Computed values

With HSE03, we obtain for GeSi2C3 [Cm] a theoretical lowest direct band-gap energy E_dir of 2.492 eV.

Calculations on In3AlP2Sb2 [Pmm2] with HSE06 yield a theoretical lowest direct band-gap energy E_dir of 0.787 eV.

With LDA, we obtain for ZrSnTe4 [I-4] (in the TiSnTe4 lattice) a theoretical lowest direct band-gap energy E_dir of 0.588 eV.

With HSE06, we obtain for Cd2HgZn3Se6 [P3m1] a theoretical lowest direct band-gap energy E_dir of 1.181 eV.

With HSE06+D3(BJ), we obtain for AuNO2F6 [P2/m] (1 GPa) a theoretical lowest direct band-gap energy E_dir of 4.369 eV.

With Hartree-Fock, we obtain for MgHg3Se4 [P-43m] a theoretical lowest direct band-gap energy E_dir of 6.519 eV.

With r²SCAN0, we obtain for Na2LaBiTeS3 [Pm] a theoretical lowest direct band-gap energy E_dir of 3.514 eV.

With revTPSS, we obtain for theta-aluminum oxide [C2/m] a theoretical lowest direct band-gap energy E_dir of 5.045 eV. When Al2O3 (α, R-3c) is measured, the band gap is 8.7 eV (single crystal).

With GLLB-SC, we obtain for Y2O2Se (yttrium oxyselenide) [P-3m1] ((0001) biaxial strain, ε = +3.6%) a theoretical lowest direct band-gap energy E_dir of 4.712 eV.

With r2SCAN, we obtain for ScAlN2 [Pmmn] (-1.5% uniaxial strain along [100]) a theoretical lowest direct band-gap energy E_dir of 1.241 eV.

With PBEsol, we obtain for Ca2MgTe3 [P-3m1] a theoretical lowest direct band-gap energy E_dir of 2.389 eV.

With DD-r²SCANH, we obtain for CaTe (calcium telluride) [P6_3/mmc] (uniaxially strained by +1.5% along [1-100], zero transverse strain) a theoretical lowest direct band-gap energy E_dir of 3.296 eV.

Calculations on MgGa2SiP4 [I-42m] with LDA yield a theoretical lowest direct band-gap energy E_dir of 1.476 eV.

With M06-SX, we obtain for Cd3Mg2SeTe4 [I-4m2] (at 4 GPa) a theoretical lowest direct band-gap energy E_dir of 2.282 eV.

Calculations on Mg5S4Te [R3m] with HSE06 yield a theoretical lowest direct band-gap energy E_dir of 2.109 eV and a hole effective mass (harmonic mean over directions) of 0.454 m_e.

With LDA, we obtain for SiO2 (silicon dioxide) [P2_1/c] ((001) biaxial strain, ε = -2.4%) a theoretical lowest direct band-gap energy E_dir of 5.565 eV. In the lab, unstrained SiO2 (P42/mnm) shows an optical gap of 8.75 eV (single crystal, 290 K, optical absorption threshold).

Calculations on Mg2SeTe [P4/mmm] with HSE06 yield a theoretical lowest direct band-gap energy E_dir of 1.652 eV.

With HSE06+D3(BJ), we obtain for Sb2AsS2 [C2/m] (1 GPa) a theoretical lowest direct band-gap energy E_dir of 0.475 eV.

With r2SCAN, we obtain for BaTe (barium telluride) [Pm-3m] ((001) biaxial strain, ε = -0.5%) a theoretical lowest direct band-gap energy E_dir of 1.445 eV.

Calculations on Cd5Zn3Se4Te4 [R3m] with HSE06 yield a theoretical lowest direct band-gap energy E_dir of 0.874 eV.

Calculations on AuGaSe2 [R-3m] with M06-SX yield a theoretical lowest direct band-gap energy E_dir of 1.440 eV.

Calculations on Ca2ScAuO6 [Fm-3m] with HSE06 yield a theoretical lowest direct band-gap energy E_dir of 3.558 eV.

With MN15-L, we obtain for rhombohedral barium bismuthate (remark: doubtful: the cell's symmetry or starting geometry may have kept it from a lower structure) a theoretical lowest direct band-gap energy E_dir of 1.444 eV.

Calculations on Ge2BiInTe5 [Cm] with B1WC yield a theoretical lowest direct band-gap energy E_dir of 1.107 eV.

With DSH, we obtain for wurtzite cadmium sulphide [P6_3mc] ([0001]–[1-100] shear strain: +1.5%) a theoretical lowest direct band-gap energy E_dir of 2.566 eV. As measured, unstrained CdS (P63mc) has a band gap of 2.4 eV (295 K).

With HSE06+D3(BJ), we obtain for Te2As2S [R-3m] (4 GPa) a theoretical lowest direct band-gap energy E_dir of 0.659 eV.

With vdW-DF-cx, we obtain for CuC2NH2Br [P-1] (+1.2% biaxial strain in the (010) plane) a theoretical lowest direct band-gap energy E_dir of 1.140 eV.

Calculations on Ca2Sn3O8 [C2/m] (uniaxially strained by -1% along [010]) with HSE06 yield a theoretical lowest direct band-gap energy E_dir of 4.665 eV.

With PBEsol, we obtain for Sr3Sc2O6 [I4/mmm] (-2.4% biaxial strain in the (001) plane) a theoretical lowest direct band-gap energy E_dir of 2.470 eV.

Calculations on Ca6Ge2O [Fm-3m] with HSE06 yield a theoretical lowest direct band-gap energy E_dir of 0.888 eV.

Calculations on C2N2 (dicyanogen) [Pbca] (2 GPa) with HSE06+D3 yield a theoretical lowest direct band-gap energy E_dir of 5.772 eV.

Calculations on Mg2TiO4 (magnesium orthotitanate) [C2/m] (in the Mg2ZrO4 lattice) with GW (G0W0@r²SCAN) yield a theoretical lowest direct band-gap energy E_dir of 4.548 eV.